Computed values

Within r²SCAN, the (210) surface of Cd₄BeS₅ (I4̄) is found to have an IP of 6.34 eV. Mg2AsN3 (Cmc21) (temperature: 300) was studied in HSE06, where its HSE06 BTE lattice thermal conductivity κ_L in the best-conducting direction at 300 K equals 50.98 W/m·K, its directionally averaged lattice thermal conductivity κ_L of the isotopically pure crystal at 300 K from the HSE06 phonon BTE equals 45.80 W/m·K, its relative contribution of four-phonon processes to the scattering of heat-carrying modes at 300 K, from the Boltzmann transport equation with HSE06 equals 2.3 %, its phonon mean free path at 50% cumulative lattice thermal conductivity at 300 K (BTE, HSE06) equals 145.6 nm, its HSE06 lattice thermal conductivity in the a direction at 300 K from the phonon BTE equals 40.43 W/m·K and its BTE-calculated LTC along the b axis at 300 K using HSE06 equals 42.17 W/m·K. NdRu3B2 (P6/mmm) was studied in r²SCAN with the coupling to phonons, where its Sommerfeld coefficient γ (r2SCAN, SOC-corrected where applicable) equals 13.44 mJ/(mol K²). Ba2OTe (P4/nmm) was studied in r²SCAN+rVV10, where its average volume per atom equals 31.8 Å³/atom. Experiment gives it a volume of 31.49 Å³/atom (200 K, diffraction). Within r²SCAN, MgSc₂O₄ (Pnma) is found to have a heat of formation of -3.44 eV per atom. Within HSEsol, InAl₃As₄ (P4̄3m) is found to have a heat of formation of -0.53 eV per atom. 4Ha-tantalum diselenide was studied in r²SCAN+rVV10, from the optical spectrum, where its intraband plasma energy ħω_p equals 2.07 eV. As measured, TaSe2 (P63/mmc) has a plasma energy of 0.746 eV (single crystal, along c, polarised reflectivity). NaZn2AlS4 (I-42m) was studied in r²SCAN, where its average volume per atom equals 21.0 Å³/atom. Nb₃C₂ (Fddd) was studied in r²SCAN, for the best-conducting or the mean polarisation (remark: above a zero of ε1 at 0.94 eV that is too damped to count), where its energy of the lowest-lying plasmon mode for the most conducting or the mean polarization equals 22.05 eV. Y₂ZrN₃ (P3̄m1) was studied in phonons alone in r²SCAN, at 300 K, where its r2SCAN electron mean free path at 300 K, including any spin-orbit correction equals 8.9 nm and its resistivity due to electron-phonon scattering at 300 K equals 21.14 uOhm cm. Ba₃In₂O₆ (I4/mmm) was studied in r²SCAN, where its B_0 equals 100 GPa. scandium disilicate (P1̄) was studied in r²SCAN, where its heat of formation equals -3.35 eV per atom. ScCu2 (I4/mmm) was studied in r²SCAN, where its width of the photon-energy interval showing hyperbolic behaviour equals 0.00 eV, its C*_ab equals 7, its perceptual lightness L* equals 72, its a* (CIE 1976 L*a*b*) equals 2, its colour coordinate b* equals -7 and its minimum plasma frequency over polarization directions equals 4.11 eV. Ca3Al3N5 (P-1) was studied in r²SCAN+rVV10, where its G equals 66 GPa and its Young's modulus equals 168 GPa. Within r²SCAN, Mg3Ga2S6 (R3) is found to have a phonon thermal conductivity κ_ph in the direction where it is highest, from the Boltzmann equation with r2SCAN at 300 K of 6.22 W/m·K. MgBeSi2As4 (I-4) was studied in r²SCAN's bands fitted to HSE06's (with spin-orbit coupling), where its input bandgap (HSE06+SOC) equals 1.68 eV. Within a photodiode's simulation (drift-diffusion, with HSE06's gap and carriers and r²SCAN's spectrum), AgCuCdSnS₄ (I4̄) is found to have a photodiode f_3dB of 42.91 GHz, a bandwidth-efficiency product (BEP) of 42.23 GHz and a saturation photocurrent per unit area of 11337.0 A/cm². Within r²SCAN+U, with HSE06's ε∞, CuMo₂O₇ (P2/c) is found to have a top of the phonon spectrum at Γ with the LO–TO correction applied of 1007 cm^-1 and a highest principal index of refraction of 1.95. NaMnSi₂O₆ clinopyroxene was studied in r²SCAN+U, where its B_0 equals 129 GPa. HgBeS₂ (Pna2₁) (wavelength: 355, thickness: 2000, diameter: 50, bias: 3, gap: HSE06, bands: semilocal) was studied in HSE06, with r²SCAN's spin-orbit correction, where its computed photodiode E_g equals 2.61 eV. Ag₃Al (R3) was studied in r²SCAN, where its average volume per atom equals 16.8 Å³/atom. Within r²SCAN+rVV10, Ta₄CoAs (I422) is found to have a magnetic moment of 0.00 Bohr magnetons per atom. Y₂PtSe (Cmcm) was studied in r²SCAN, where its average volume per atom equals 23.4 Å³/atom. Within r²SCAN+U, NiAu₂GeO₄ (P2/c) (temperature: 300) (remark: without scattering by spins) is found to have a largest principal value of the r2SCAN+U BTE lattice thermal conductivity tensor at 300 K of 20.35 W/m·K, an average κ_L at 300 K without isotope scattering (r2SCAN+U, phonon BTE) of 15.41 W/m·K, a BTE-calculated LTC along the a axis at 300 K using r2SCAN+U of 19.63 W/m·K, a lattice thermal conductivity along the b axis at 300 K (BTE, r2SCAN+U) of 11.84 W/m·K and a κ_L along c at 300 K (r2SCAN+U, phonon BTE) of 13.42 W/m·K. Within LDA, PtSbS (P213) (compare: mixture) is found to have a LDA equilibrium volume of 19.26 Å³/atom and an E_f (LDA) of -0.474 eV per atom. Within r²SCAN+rVV10, the (011) surface of Cs₂PtTe₂ (Immm) is found to have an E_surf of 0.29 J m⁻². The (100) surface of CuHg2BSe4 (I-4) was studied in r²SCAN+rVV10, where its E_surf equals 0.46 J m⁻². Within Meep, on r²SCAN, D019 trititanium aluminide is found to have a WGP ER (λ = 193 nm) of 20.0 dB and an optical transmission through the wire-grid polarizer (WGP) at 193 nm of 28 %. thorium silicate (P2₁/c) (temperature: 300, mass of: Th, mass: 88.9) was studied in Boltzmann equation in r²SCAN, with Th's mass set to 88.9, where its relative coherence contribution to the lattice thermal conductivity at 300 K (BTE, r2SCAN, one element's mass changed) equals 11.96 %, its r2SCAN BTE 4ph share of heat-carrying phonon scattering at T = 300 K with mass substitution on one element equals 6.1 %, its mean free path above which phonons carry half of the heat at 300 K (Boltzmann transport equation, r²SCAN, altered mass for one element) equals 17.6 nm, its r2SCAN phonon thermal conductivity in the a direction at 300 K from Boltzmann transport theory with one element's mass artificially altered equals 5.13 W/m·K, its κ_L along b at 300 K (r2SCAN, phonon BTE, modified mass for one element) equals 4.25 W/m·K and its lattice thermal conductivity along the c axis at 300 K (BTE, r2SCAN, one element's mass modified) equals 4.74 W/m·K. CaHfPt₂ (Fm3̄m) was studied in r²SCAN, where its G equals 35 GPa and its Young's modulus equals 96 GPa. Within HSE06+D3, Be₂TeS (I4̄2d) is found to have a heat of formation of -0.77 eV per atom. The (011̄2) surface of Sr₈PtN₄ (R3̄m) was studied in r²SCAN+rVV10, where its E_surf equals 0.57 J m⁻².